Calculated properties

According to PBEsol, zinc-blende GaAs (F-43m) has a volume per atom of 22.7 Å3/atom. As measured, it has a volume of 22.59 Å³/atom (diffraction).